DFT results

With PW91, we obtain for a (100)-oriented surface of orthorhombic MgSiN$_2$ (space group Pna2$_1$) (8.0 Å thin film) a computed band gap of 2.10 eV. As measured, bulk MgSiN2 (Pna21) has a band gap of 5.6 eV (X-ray emission and absorption).
With DFT (PBE), we obtain for In incorporated on the Ge sublattice (In$_{\mathrm{Ge}}$) in a sheet of GeGaSbTe$_4$ (1-in-4 replacement) (remark: doubtful: it includes the strain energy of another functional's geometry) a substitution energy of -0.56 eV.
Calculations on CuCdTh$_4$ (space group I422) with SevenNet-0 (machine-learned potential) yield a volume per atom of 28.0 Å³/atom.
Calculations on In$_7$Al$_2$Ni$_6$ (space group R3) with DFT-LDA yield a DOS near E$_F$ (about ±0.4 eV) of 0.352 states/eV per atom.
With PBE+D3, we obtain for Sb$_2$Te$_3$ (space group R-3m) (remark: doubtful: it includes the strain energy of another functional's geometry) a formation energy from the elements of -0.13 eV/atom. In experiments on it, the formation enthalpy is -56.5 kJ/mol (rhombohedral, 298 K).
Calculations on a (110)-oriented surface of rock salt RbBr (9.9 Å thin film) with DFT (PBE) yield a VBM depth below vacuum of 5.48 eV.
With PBE+D3(BJ), we obtain for Sb$_2$Se$_2$S (space group Pnma) a formation energy from the elements of -0.30 eV/atom.
With DFT (PBE), we obtain for MnP-type CrP (space group Pnma) an a-axis lattice constant of 5.331 Å, a b of 3.063 Å, a lattice constant c of 5.942 Å, a D$_{calc}$ of 5.679 g/cc, a mean nearest-neighbor separation of 2.304 Å and a min. internuclear distance of 2.304 Å. When it is measured, a = 5.366, b = 3.13, c = 5.94 Å (diffraction, on the paper's own axes) and the density is 5.484 g/cm³ (X-ray).
Calculations on a (110) film of LiZnP (about 14 Å thick, with Cu for the outermost Li) with PBE+D3(BJ) yield an E$_{vac}$ − E$_{CBM}$ of 4.27 eV.
Calculations on SnAlMg$_6$ (space group P-6m2) with r2SCAN meta-GGA (remark: doubtful) yield a mixing enthalpy with respect to P63/mmc Mg$_3$Sn and P63/mmc Mg$_3$Al of 1.884 meV per atom.
With DFT (PBEsol), we obtain for a (100)-oriented surface of BiCuOTe (space group P4/nmm) (10.0 Å thin film) a mean nearest-neighbor separation of 2.363 Å, a separation of the film's two opposite outermost atomic planes of 8.385 Å and a min. internuclear distance of 2.139 Å.
Calculations on a (11-20)-oriented surface of In$_2$PAs (space group R3m) (6.4 Å thin film) with PBEsol+D3(BJ) yield an E$_{vac}$ − E$_{CBM}$ of 4.53 eV.
Calculations on a sheet of SnGeSb4Te8 (space group Cm) (1 layer) with r2SCAN+rVV10 (remark: doubtful) yield an E$_{vac}$ − E$_{CBM}$ of 4.36 eV.
Calculations on Pt$_8$GeSi$_7$ (space group Pm) with PET-OMat-S (machine-learned potential) yield a volume per atom of 15.5 Å³/atom.
With WC, we obtain for Cu$_2$Ni (space group Immm) a volume per atom of 10.9 Å³/atom.
With DFT (PBE), we obtain for a neutral missing Hg atom (V$_{\mathrm{Hg}}$) in CdHgSTe (space group P-4m2) (32 atoms per supercell, pure elements as reference) (remark: doubtful) a defect formation energy of 1.61 eV.
Calculations on GaInTe$_2$ (space group R-3m) with r2SCAN meta-GGA yield a DOS near E$_F$ (about ±0.4 eV) of 0.399 states/eV per atom.
With PBE+D3, we obtain for a neutral missing Al atom (V$_{\mathrm{Al}}$) in AuAl$_2$ (space group I4/mcm) (24-atom supercell, Au-rich conditions) (remark: doubtful: it includes the strain energy of another functional's geometry) a defect formation energy of 0.94 eV.
Calculations on a (110)-oriented surface of ZnTe (space group F-43m) (8.7 Å thin film) with DFT-LDA yield a surface energy γ of 0.47 J/m². Experiment gives the (110) surface of ZnTe (F-43m) a surface energy of 0.56 J/m² ((110) face, fracture energy, fracture experiments).
With DFT (PBEsol), we obtain for a (100)-oriented surface of IrTiO$_4$ (space group Cmmm) (9.6 Å thin film) a mean nearest-neighbor separation of 1.919 Å, a separation of the film's two opposite outermost atomic planes of 8.795 Å and a min. internuclear distance of 1.848 Å.
Calculations on a (100)-oriented surface of FeNi (space group C2/m) (16.4 Å thin film) with DFT (PBE) yield a mean nearest-neighbor separation of 2.459 Å, a separation of the film's two opposite outermost atomic planes of 14.31 Å and a min. internuclear distance of 2.447 Å.
With DFT-LDA, we obtain for a (110)-oriented surface of NiPdGe$_2$ (space group Pmm2) (9.7 Å thin film) (remark: doubtful) a DOS near E$_F$ (about ±0.2 eV) of 0.319 states/eV per atom.
Calculations on the (10-10) surface of hcp Ni (space group P63/mmc) (4.2 Å film) with vdW-DF-cx (remark: doubtful: it includes the strain energy of another functional's geometry) yield a surface energy γ of 2.85 J/m². In the lab, Ni (Fm-3m) shows a mean surface energy of 1.86 J/m² (in ultra high vacuum or helium).
Calculations on a (001)-oriented surface of FeSi-type SnRh (10.2 Å thin film) with DFT-LDA yield a vacuum work function of 4.66 eV.
Calculations on NaSc₃HgAs₄ (space group P-43m) with DFT (PBE) yield a volume per atom of 27.6 Å³/atom.
With vdW-DF2, we obtain for the (110) surface of LiPS3 (space group C2/m) (11.3 Å film) a VBM depth below vacuum of 6.42 eV.
With DFT (PBEsol), we obtain for a neutral As antisite on the Co site (As$_{\mathrm{Co}}$) in CoLiAs (space group P4/nmm) (24 atoms per supercell, pure elements as reference) a defect formation energy of 1.67 eV.
With r2SCAN meta-GGA, we obtain for CaCu5-type LaNi5 (space group P6/mmm) a DOS near E$_F$ (about ±0.4 eV) of 0.830 states/eV per atom, a spin polarization near E$_F$ of -53.89 % and a largest atomic spin magnetic moment of 0.502 μ_B.
With DFT (PBEsol), we obtain for a neutral missing Cd atom (V$_{\mathrm{Cd}}$) in SnCdLi$_2$Ge$_2$ (space group R3m) (calculated in a cell of 24 atoms) an average nearest-neighbor outward relaxation at the defect site of -0.049 Å and a maximum change in position of a host atom of 0.286 Å.
With PBE+D3(BJ), we obtain for a neutral As self-interstitial (As$_{\mathrm{i}}$) in AlInPAs (space group R3m) ((0001) biaxial strain ε = -1.5% (indexed on the ordered crystal's axes), 28 atoms per cell) (remark: doubtful: the moment doesn't fit the electron count, so bands are partly filled on this k-mesh) a net spin magnetisation per cell of 0.756 μ_B and a largest atomic spin magnetic moment of 0.104 μ_B.
Calculations on a (100)-oriented surface of GeSiO$_4$ (space group Pmn2$_1$) (8.4 Å thin film) with DFT (PBEsol) yield a VBM depth below vacuum of 6.89 eV.
With r2SCAN meta-GGA, we obtain for Rh$_3$YC (space group Pm-3m) a computed energy gap between occupied and unoccupied states of 0.000 eV.